The (10-10) surface plane of wurtzite cadmium telluride (space group #186) (7.9 Å thick film) was studied in GGA-PBE, where its computed band gap equals 1.51 eV. In the lab, CdTe (P63mc) shows a band gap of 1.47 eV (film, UV-Vis absorption).

Within GGA-PBEsol, the (11-20) surface plane of hexagonal MnCo (space group #187) (8.5 Å thick film) (remark: doubtful) is found to have a computed band gap of 0.00 eV.

Bi2MnAlO6 (space group R3) was studied in GGA-PBEsol, where its computed band gap equals 0.00 eV.

Within GGA-PBE, SnPN3 (space group Amm2) is found to have a computed band gap of 1.34 eV.